Calculated properties

In2GaAsSb2 [No. 156]
functional: PET-MAD-S 1.6 (machine-learned potential)
volume: 30.7 Å³/atom

InSbSeTe2 [No. 160]
functional: PBE+D3(BJ)
volume: 29.0 Å³/atom

Ba2ZrPbO6 [No. 123]
functional: SevenNet-0 (machine-learned potential)
volume: 15.9 Å³/atom

Cu3Au-type TiZn3
functional: PBEsol
volume: 14.3 Å³/atom
observed: volume 15.20 Å³/atom (diffraction)

LaRhGe3 [No. 107]
functional: PBEsol
volume: 19.4 Å³/atom

In2Si2O7 [No. 12]
functional: LDA
volume: 11.8 Å³/atom
observed: volume 11.89 Å³/atom (300 K, diffraction)

zinc-blende CdSe
functional: optB88-vdW
volume: 30.0 Å³/atom
observed: CdSe (P63mc): volume 28.05 Å³/atom (diffraction)

CdBrI [P3m1]
functional: PBE+D3
volume: 32.9 Å³/atom

TiCoCuAl [Pmm2]
functional: PBEsol
volume: 12.8 Å³/atom

BaSrTi2O6 [No. 107]
functional: MACE-MPA-0+D3(BJ) (machine-learned potential)
volume: 12.5 Å³/atom

ordered Cd0.25Mg0.75O [No. 38]
functional: PBE
volume: 14.2 Å³/atom

Hf3CN2 [No. 71]
functional: PBE
volume: 12.0 Å³/atom

Ti2N2ClBr [Pmm2]
functional: PBE+D3(BJ)
volume: 17.3 Å³/atom

Si2C [No. 20]
functional: PBE
volume: 12.5 Å³/atom

ScInAlGaO6 [No. 146]
functional: PBEsol
volume: 10.4 Å³/atom

Zn4SnGeSi2N8 [No. 1]
functional: WC
volume: 11.4 Å³/atom

AlBN2 [No. 38]
functional: rev-vdW-DF2
volume: 10.7 Å³/atom

LiIO3 [No. 173]
functional: PBEsol
volume: 12.7 Å³/atom
observed: volume 13.44 Å³/atom (diffraction)

geikielite (MgTiO3) [No. 148]
functional: PBE+U
volume: 10.7 Å³/atom
observed: volume 10.26 Å³/atom (diffraction)

ThRu2Ge2 [I4/mmm]
functional: r²SCAN
volume: 18.2 Å³/atom

NaNCO [Cm]
functional: MACE-MPA-0 (machine-learned potential)
volume: 15.0 Å³/atom

Ag4WO4 [No. 139]
functional: r²SCAN
volume: 14.2 Å³/atom

OsFe3C4 [No. 146]
functional: PET-OMat-S (machine-learned potential)
volume: 9.0 Å³/atom

HfNbAl6 [No. 12]
functional: PET-MAD-S 1.6 (machine-learned potential)
volume: 16.4 Å³/atom